Simulation summary

Compound & Space group & Case & Functional & Remark & Cell volume per atom [Å3/atom] & measured \\
\hline
AlAsO4 & I-4 & - & MACE-MPA-0 (machine-learned potential) & - & 18 & AlAsO4 (P3121): volume = 13.61 Å³/atom (173 K, diffraction) \\
RuCoNiSi6 & P3m1 & at p = 1.5 GPa & MACE-MPA-0 (machine-learned potential) & - & 14 & - \\
ordered Ga0.5Al0.5P & Pm & Pm configuration, 44% heteroatomic pairs & PET-MAD-S 1.6 (machine-learned potential) & - & 20 & - \\
CeIr5 & P6/mmm & at p = 10 GPa & r²SCAN & - & 17 & CeIr5 (P6/mmm) at ambient pressure: volume = 17.43 Å³/atom (diffraction) \\
ordered Sc0.5Ga0.5BN2 & Amm2 & under uniaxial strain of +1% in the [010] direction & AM05 & - & 9 & - \\
ordered Hf0.5Ti0.5O2 & Pmmn & - & GGA-PBE & - & 11 & - \\
CaBe2CS & P3m1 & +3.6% biaxial strain in the (0001) plane & PBEsol+D3(BJ) & - & 13 & - \\
CuPt-ordered InGaP2 & R3m & +1% uniaxial strain along [0001] & GGA-PBEsol & - & 23 & - \\
ordered Hf0.75Ti0.25N & R-3m & - & PET-OMat-S (machine-learned potential) & - & 11 & - \\
Cd2MgSe3 & P3m1 & under uniaxial strain of +3% in the [1-100] direction & PET-OMAD-S (machine-learned potential) & - & 28 & - \\
ordered Cr2Ga0.5Al0.5C & P-6m2 & - & MACE-MPA-0 (machine-learned potential) & - & 11 & - \\
ordered Ti0.5Zr0.5O2 & Cmmm & - & GGA-PBEsol & - & 12 & - \\
In5YN6 & P31m & - & GFN1-xTB (tight binding) & - & 14 & - \\
ordered Ge0.5Si0.5O2 & Cmmm & under uniaxial strain of -1.2% in the [001] direction & GGA-PBEsol & - & 9 & - \\
La2PbSnO6 & R-3 & - & SevenNet-l3i5 (machine-learned potential) & - & 17 & - \\
TaNb2C3 & Immm & - & GGA-PBE & - & 11 & - \\
AgFeC2O6 & R-3 & -1% uniaxial strain along [0001] & GGA-PBE & not the ground state & 11 & - \\
RbLuAsI & R3m & at p = 4 GPa & GGA-PBE & - & 31 & - \\
Li2Mg4CoAu & R-3m & -2.4% uniaxial strain along [0001] & MACE-MPA-0 (machine-learned potential) & - & 17 & - \\
Fe5CoNi4 & P2/m & ε_biax = -0.5% in the (001) plane & GGA-PBEsol & - & 11 & - \\
In2O & Pn-3m & - & r²SCAN & - & 21 & - \\
nickel tungstate & Cmmm & without spin polarization & optB88-vdW & - & 10 & NiWO4 (P2/c): volume = 10.65 Å³/atom (diffraction) \\
Ag5NiSn2 & Pmmn & -0.8% biaxial strain in the (100) plane & PET-OMat-S (machine-learned potential) & - & 18 & - \\
Ga2BAs3 & Imm2 & ε_biax = -3% in the (010) plane & MACE-MPA-0 (machine-learned potential) & - & 19 & - \\
CuPt-type In0.5Al0.5P & - & under uniaxial strain of +1.5% in the [11-20] direction & PET-OMat-S+D3(BJ) (machine-learned potential) & - & 23 & - \\
TaTiW2 & P2/m & - & GGA-PBEsol & - & 16 & - \\
LiNbO3-type manganese titanate & - & ε_biax = -3% in the (0001) plane & GGA-PBE & - & 11 & unstrained MnTiO3 (R-3): volume = 10.89 Å³/atom (diffraction) \\
ordered AlP0.5As0.5 & R3m & under uniaxial strain of +1.5% in the [0001] direction & GFN1-xTB (tight binding) & - & 22 & - \\
TiWAl6 & P4/mmm & -2.4% biaxial strain in the (001) plane & GGA-PBE & - & 15 & - \\
ordered Na0.5Li0.5BCl4 & Amm2 & - & GGA-PBEsol & - & 23 & - \\
ordered Hf0.125Ti0.875N & P2/m & ε_biax = -0.5% in the (100) plane & GFN1-xTB (tight binding) & - & 9 & - \\
CuAl7 & C2/m & ε_biax = -2.4% in the (001) plane & EAM (force field) & - & 14 & - \\